Crystal  Space group  Functional  Remark  Volume [Å³/atom]  measured
rhombohedral NiCo₃TaZr  R3m  DFT-r2SCAN  doubtful  13.4  -
Rb2TeCl4I2  I4/m  DFT-PBEsol  -  34.5  -
orthorhombic ordered In₀.₂Ga₀.₈Sb  Imm2  DFT-PBEsol  -  29.6  -
monoclinic Ni₄W₃NbGe₄  Pm  DFT-PBEsol  -  13.4  -
tetragonal AgY₂Mg  P4/mmm  PET-OMat-S (machine-learned potential)  -  25.6  -
tetragonal Sn₂InCu  P4/mmm  DFT-r2SCAN  -  22.8  -
triclinic Al₄B₄P₂Sb₅As  P1  PET-MAD-S 1.6 (machine-learned potential)  -  20.6  -
monoclinic Hg₂CuRh₃Mg₁₅  C2/m  PET-OMAD-S (machine-learned potential)  -  19.5  -
orthorhombic Ag₂SeO₄  Fddd  r²SCAN+D3(BJ)  -  14.5  volume 14.60 Å³/atom (diffraction)
rhombohedral ordered Cs₀.₇₅K₀.₂₅AcCl₄  R3̄m  PET-MAD-S 1.6 (machine-learned potential)  -  33.6  -
tetragonal Co₄HfGe₆  I4̄2m  PET-OMat-S (machine-learned potential)  -  15.0  -
monoclinic ordered ZrPtSn₀.₂₅Ge₀.₂₅Si₀.₅  Pm  PBE0  -  19.6  -
tetragonal Ga₄MoVZr  I4̄m2  DFT-HSE06  -  15.6  -
monoclinic NbCa₂N₃  C2/c  PET-MAD-S 1.6 (machine-learned potential)  -  15.4  -
orthorhombic ScHg₂RbTe₄  I222  vdW-DF2  -  43.3  -
Ca2Ag2Al5Ga  Amm2  PET-MAD-S 1.6 (machine-learned potential)  -  20.3  -
Au4Bi4O4SeS3  Imm2  DFT-r2SCAN  -  18.8  -
trigonal GaSiO₃  P3̄1m  MACE-MPA-0 (machine-learned potential)  -  11.8  -
zinc-blende Si₀.₅Ge₀.₅  -  DFT-PBEsol  -  21.4  -
Ti2MoCr3  P4/mmm  DFT-r2SCAN  doubtful: a missing or small moment may come from starting with too little spin, or none  13.6  -
CoPt2Cu  R3m  DFT-r2SCAN  -  13.6  -
orthorhombic SnPt₃Sc₄  Pmm2  PET-OMat-S (machine-learned potential)  -  19.9  -
Ti6Ni7  R-3m  PET-OMat-S (machine-learned potential)  -  13.2  -
hexagonal Rh₂Cr  P6₃/mmc  MACE-MPA-0 (machine-learned potential)  -  13.6  -